trigonal Sn$_{2}$Si$_{6}$C$_{7}$Ge (P3m1), -3% biaxial strain in the (0001) plane by GGA-PBEsol -> calculated band gap 0.0 eV
orthorhombic BAlN$_{2}$ (Pmn2$_{1}$) by SevenNet-l3i5 (machine-learned potential) (remark: without LO-TO splitting) -> highest zone-center phonon frequency 960 cm⁻¹
orthorhombic lutetium scandium aluminum nitride (LuSc$_{6}$AlN$_{8}$) (Pmm2) by MACE-MPA-0 (machine-learned potential) -> volume 11 Å³ per atom
orthorhombic Pb$_{3}$CdSeTe$_{3}$ (Pmmm), -2.4% uniaxial strain along [010] by GGA-PBEsol -> uniaxial stress, positive in tension -3.293 GPa
MgCr2O4 (Fd-3m) by GGA-PBEsol (remark: not the ground state) -> largest spin moment on one atom 2.835 μB [experiment: ordered moment = 2.2 μB (spinel, for Cr)]
tetragonal CoGa$_{3}$ intermetallic (P4$_{2}$/mnm), -0.5% uniaxial strain along [001] by GGA-PBEsol -> lattice constant a 6.176 Å, lattice constant c 6.320 Å, density 7.387 g/cm³, mean distance to the nearest neighbour 2.341 Å, shortest distance from Ga to its first shell of neighbours 2.340 Å, longest distance from Ga to its first shell of neighbours 2.846 Å [experiment: unstrained CoGa3 (CoGa3 type, tP16, P42/mnm): a = 6.26, c = 6.48 Å]
Pb$_{3}$GeSSe$_{2}$Te, two-dimensional structure, +0.75% uniaxial strain along a shortest lattice vector by GGA-PBE (remark: doubtful) -> electron affinity 3.5 eV
orthorhombic perovskite NaZnF$_{3}$, +3% biaxial strain in the (001) plane by GGA-PBEsol -> energy relative to the unstrained cell 7.478 meV/atom, mean in-plane stress, positive in tension 3.471 GPa
Sr2OI2 (Ibam), +1% biaxial strain in the (100) plane, other dimensions held by HSE06@PBE -> calculated smallest direct gap 4.332 eV
In2CTe (R3m), -1% biaxial strain in the (0001) plane by GGA-PBEsol -> lattice constant a 3.908 Å, lattice constant c 21.79 Å, density 6.383 g/cm³, mean distance to the nearest neighbour 2.354 Å, shortest distance from In to its first shell of neighbours 2.172 Å, longest distance from In to its first shell of neighbours 2.283 Å
tetragonal tantalum telluride (TaTe$_{4}$) (P4/mcc), -3.6% biaxial strain in the (001) plane, other dimensions held by GGA-PBEsol -> mean in-plane stress, positive in tension -4.966 GPa
orthorhombic titanium vanadium oxide (TiVO$_{4}$) (Pmmm), -0.5% biaxial strain in the (001) plane by GGA-PBE -> volume 10 Å³ per atom